{"compound": "tungsten sulfoselenide", "system": "sheet", "method": "DFT (PBE)", "remark": "doubtful", "ionization potential [eV]": 5.06}
{"compound": "body-centered cubic aluminum", "method": "MEAM (force field)", "volume [Å³ per atom]": 16.8, "measured": "Al (Fm-3m): volume 16.60 Å³/atom (diffraction)"}
{"compound": "O9Pb3Sn2Zr", "space_group": "Pmm2", "system": "-0.5% biaxial strain parallel to (001)", "method": "DFT (PBEsol)", "energy relative to the unstrained cell [meV/atom]": 0.525, "mean in-plane stress, positive in tension [GPa]": -1.233}
{"compound": "lithium arsenide", "space_group": "P6_3/mmc", "system": "using the Li3Sb cell parameters", "method": "DFT (PBEsol)", "lowest optical phonon at the zone centre (negative if imaginary) [cm⁻¹]": 66.04}
{"compound": "CGeSn2", "space_group": "Pmm2", "method": "DFT (PBE)", "remark": "doubtful", "density of states within about 0.2 eV of the Fermi level [states/eV per atom]": 0.346, "mean Fermi velocity [10⁵ m/s]": 6.717}
{"compound": "face-centered cubic ruthenium", "method": "DFT (PBE)", "density of states within about 0.2 eV of the Fermi level [states/eV per atom]": 1.057, "mean Fermi velocity [10⁵ m/s]": 6.909}
{"compound": "Au3Sn", "space_group": "P-6m2", "system": "at a pressure of 10 GPa", "method": "DFT-LDA", "density of states within about 0.2 eV of the Fermi level [states/eV per atom]": 0.305, "mean Fermi velocity [10⁵ m/s]": 11.48}
{"compound": "GeO4Si", "space_group": "P6_3mc", "method": "r2SCAN meta-GGA", "lattice constant a [Å]": 5.420, "lattice constant c [Å]": 8.842, "density [g/cm³]": 2.432, "mean distance to the nearest neighbour [Å]": 1.622}
{"compound": "Al2Cd4CuIr", "space_group": "R3m", "method": "SevenNet-l3i5 (machine-learned potential)", "remark": "without LO-TO splitting", "highest zone-center phonon frequency [cm⁻¹]": 307}
{"compound": "Hf2S3Se3Ti", "system": "sheet", "method": "HSE06 hybrid DFT", "calculated smallest direct gap [eV]": 1.580}
{"compound": "CdZnSe2", "space_group": "P-4m2", "system": "+3% biaxial strain in the (001) plane", "method": "r2SCAN+rVV10", "mean electron effective mass [electron masses]": 0.10}
{"compound": "CN4TaW4", "space_group": "P-6m2", "system": "(0001) in-plane biaxial strain of +3%, no out-of-plane cell relaxation", "method": "DFT (PBE)", "remark": "doubtful: the k-mesh, or the interpolation on it, may be too coarse", "density of states within about 0.2 eV of the Fermi level [states/eV per atom]": 0.427}
{"compound": "AsBa3CrSb2", "space_group": "Cmce", "method": "DFT (PBE)", "net magnetic moment [μB per atom]": 0.43}
{"compound": "Cs2PbO3", "space_group": "Cmcm", "method": "AM05", "volume [Å³ per atom]": 22.7}
{"compound": "Y2NiMnO6", "space_group": "P-6m2", "method": "DFT-LDA", "remark": "doubtful: it includes the strain energy of another functional's geometry", "formation energy [eV per atom]": -2.84}
{"compound": "Al2AsSb", "space_group": "R3m", "method": "RPBE", "remark": "doubtful: it includes the strain energy of another functional's geometry", "energy relative to the P-4m2 order [meV/atom]": 5.639}
{"compound": "La4LuO12Sc3", "space_group": "P-1", "system": "under uniaxial strain of +2% in the [001] direction, other dimensions fixed", "method": "HSE06 hybrid DFT", "calculated band gap [eV]": 5.86}
{"compound": "TaMoSe4", "system": "sheet, +2% uniaxial strain in its plane, at right angles to a shortest lattice vector, other dimensions held", "method": "PET-OMat-S (machine-learned potential)", "energy relative to the unstrained cell [meV/atom]": 2.978, "uniaxial stress, positive in tension [N/m]": 1.441}
{"compound": "TiTaO4", "space_group": "Pmn21", "system": "-2% biaxial strain in the (100) plane", "method": "PET-OMat-S (machine-learned potential)", "energy relative to the unstrained cell [meV/atom]": 9.915, "mean in-plane stress, positive in tension [GPa]": -7.096}
{"compound": "O8Si3Sn", "space_group": "P2/m", "system": "shear strain of +5.4% between the [010] and [100] directions", "method": "DFT (PBEsol)", "mean distance to the nearest neighbour [Å]": 1.800, "shortest distance from Sn to its first shell of neighbours [Å]": 1.972, "longest distance from Sn to its first shell of neighbours [Å]": 2.079}
{"compound": "Ba2HfO6Zr", "space_group": "P4/mmm", "system": "using the Ba2ZrTiO6 cell parameters", "method": "DFT (PBE)", "remark": "doubtful", "hole mass (harmonic mean over directions) [m_e]": 1.166}
{"compound": "Br2ClCsPb", "space_group": "P4/mmm", "method": "r2SCAN meta-GGA", "volume [Å³ per atom]": 40.1}
{"compound": "Ge3O8Sn", "space_group": "Cmmm", "method": "GLLB-SC", "mean electron effective mass [electron masses]": 0.24}
{"compound": "alpha-cristobalite germanium dioxide", "space_group": "P4_12_12", "system": "-0.8% biaxial strain parallel to (110)", "method": "MACE-MPA-0 (machine-learned potential)", "volume [Å³ per atom]": 15.9, "measured": "unstrained GeO2 (P42/mnm): volume 9.26 Å³/atom (diffraction)"}
{"compound": "hafnium silicate", "space_group": "P-3m1", "method": "DFT (PBE)", "calculated smallest direct gap [eV]": 3.895}
{"compound": "B2PN", "system": "sheet, +3% biaxial strain in its plane", "method": "MACE-MPA-0 (machine-learned potential)", "remark": "doubtful: it relaxed to a cell whose proportions differ from the given one's by over 8%", "lowest optical phonon at the zone centre (negative if imaginary) [cm⁻¹]": 142.9}
{"compound": "Al4GeO8", "space_group": "C2/m", "method": "MACE-MPA-0 (machine-learned potential)", "formation energy [eV per atom]": -2.86}
{"compound": "titanium orthosilicate", "space_group": "F-43m", "method": "rigid-ion Morse (force field)", "longitudinal speed of sound in a polycrystal [km/s]": 8.934, "transverse speed of sound in a polycrystal [km/s]": 4.216, "elastic Debye temperature [K]": 520.2}
{"compound": "GeO8SiZn4", "space_group": "I-4", "system": "uniaxial strain ε = -1% along [110]", "method": "r2SCAN meta-GGA", "volume [Å³ per atom]": 11.6}
{"compound": "Cd2SeTe", "space_group": "P-4m2", "system": "+3% biaxial strain parallel to (001)", "method": "optB88-vdW", "lowest optical phonon at the zone centre (negative if imaginary) [cm⁻¹]": 31.30}
{"compound": "double perovskite Ba2MgWO6", "space_group": "Fm-3m", "system": "-4.5% uniaxial strain along [001], other dimensions held", "method": "DFT (PBE)", "calculated band gap [eV]": 2.78}
{"compound": "AuMn6N2Zn", "space_group": "P4/mmm", "method": "SevenNet-0 (machine-learned potential)", "lowest optical phonon at the zone centre (negative if imaginary) [cm⁻¹]": 65.06}